First-principles data

| Compound | Symmetry | Case | Functional | Remark | Energy of formation [eV/atom] | experimental value |
|---|---|---|---|---|---|---|
| CsBiS2 | R3m, rhombohedral | - | RPA@r2SCAN | - | -1.0 | - |
| HfTiAg2 | P21/m, monoclinic | 4:4 superlattice | r2SCAN-L | doubtful: it includes the strain energy of another functional's geometry | 0.0 | - |
| NbTaCo3Ir | R3m, rhombohedral | - | DFT-PBEsol | - | -0.3 | - |
| TaTiSi2 | Pmc21, orthorhombic | 2:2 superlattice | MS-B86bl | - | -0.6 | - |
| HfInN2 | P4/nmm, tetragonal | 4:4 superlattice | DFT-HSE06 | doubtful: it includes the strain energy of another functional's geometry | -0.7 | - |
| La2Y2GePTe2 | Cmmm, orthorhombic | 1:1 superlattice | r2SCAN+SOC | doubtful: it includes the strain energy of another functional's geometry | -1.5 | - |
| RbAlP | C2/m | - | MS1 | doubtful: it includes the strain energy of another functional's geometry | -0.5 | - |
| delafossite CuGaO2 | R-3m | - | SevenNet-0 (machine-learned potential) | - | -1.4 | - |
| ScCoBC | Pmm2, orthorhombic | 2:2 superlattice | DFT-r2SCAN | - | -0.3 | - |
| Sn2MoWO8 | Pmm2, orthorhombic | 2:2 superlattice | DFT-PBEsol | - | -1.8 | - |
| AgCdInS3 | Cm, monoclinic | - | LAK | doubtful: it includes the strain energy of another functional's geometry | -0.8 | - |
| chalcopyrite silver aluminum disulfide | - | - | DFT-r2SCAN | - | -0.9 | - |
| Au3Sn | Imm2, orthorhombic | - | PET-MAD-S 1.6 (machine-learned potential) | - | 0.0 | - |
| K2AgF5 | P4/mmm, tetragonal | - | DFT (LDA) | doubtful: it includes the strain energy of another functional's geometry | -2.2 | - |
| hexagonal niobium diboride | - | - | DFT-PBEsol | - | -0.8 | formation enthalpy = -251 kJ/mol |
| ScCu2Ga3 | P6/mmm | - | r2SCAN-L | doubtful: it includes the strain energy of another functional's geometry | -0.3 | - |
| MgZn3Hg2TeSSe4 | Cm | 1 + 1 superlattice | PET-OMAD-S (machine-learned potential) | - | -0.5 | - |
| HgCdSSe | R3m, rhombohedral | - | DFT-PBEsol | - | -0.4 | - |
| YScAu2Cd2 | P4mm, tetragonal | 4:4 superlattice | DFT-PBEsol | - | -0.5 | - |
| InSb2Se | - | 2D sheet | HSE06+D3(BJ) | doubtful: it includes the strain energy of another functional's geometry | 0.0 | - |
| NbAl | P4/mmm, tetragonal | - | BLYP | - | -0.3 | - |
| TaNbS4 | P-6m2, hexagonal | 1:1 superlattice | DFT (LDA) | doubtful: it includes the strain energy of another functional's geometry | -1.2 | - |
| MgZnC | R-3m, rhombohedral | 4:4 superlattice | DFT-PBEsol | - | 0.4 | - |
| CsKV2N4 | F-43m | - | DFT-HSE06 | doubtful: two programs disagree under PBEsol | -0.8 | - |
| Hf2Ti3Rh | R-3m, rhombohedral | - | DFT-PBEsol | - | -0.4 | - |
| Sc6HfZr | P-1, triclinic | 2:2 superlattice | DFT-r2SCAN | - | 0.0 | - |
| La2AgAuIn6 | P4mm, tetragonal | 1:1 superlattice | DFT-r2SCAN | - | -0.5 | - |
| NaTmSe2 | R-3m, rhombohedral | - | DFT-r2SCAN | - | -1.9 | - |
| SrMgNiPdSi2 | P2/m, monoclinic | 1:1 superlattice | SevenNet-0 (machine-learned potential) | - | -0.6 | - |
| AgCuAl2Se2Te2 | C2, monoclinic | - | DFT-HSE06 | - | -0.6 | - |
| HfFe4Zn | F-43m, cubic | - | DFT-r2SCAN | doubtful: it includes the strain energy of another functional's geometry | 0.0 | - |
| V6PdPt | P-4m2 | 2 + 2 superlattice | rev-vdW-DF2 | doubtful: it includes the strain energy of another functional's geometry | -0.3 | - |